Within r2SCAN, VHf2NbC4 [Pmmm] ((001) in-plane biaxial strain of -2%) (remark: doubtful) is found to have an E_strained − E_unstrained of 17.86 meV atom⁻¹.
Li2LuCl5 [I4/m] was studied in LDA, where its V/N equals 21.3 Å³ per atom.
YNbSe4 [Cmc2_1] (under an applied pressure of 1.5 GPa) was studied in PBE, where its V/N equals 24.7 Å³ per atom.
V5B2Si [I4/mcm] (-1% biaxial strain in the (001) plane) was studied in PBEsol, where its calculated bandgap equals 0.00 eV.
NaBaHfBiO6 [F-43m] was studied in PBE, where its V/N equals 14.7 Å³ per atom.
Hf2Pb3C3Sn2 [R3m] (at 6 GPa) was studied in LDA, where its V/N equals 19.2 Å³ per atom.
Within LDA, a sheet of GaTe (+2.4% biaxial strain in its plane) (remark: without LO-TO splitting) is found to have an ω_max(Γ) of 288 cm-1.
Within PBE, zinc-blende cadmium(II) telluride [F-43m] (uniaxially strained by -0.5% along [111]) is found to have a V/N of 36.7 Å³ per atom. In the lab, unstrained CdTe (F-43m) shows a volume of 34.01 Å³/atom (diffraction).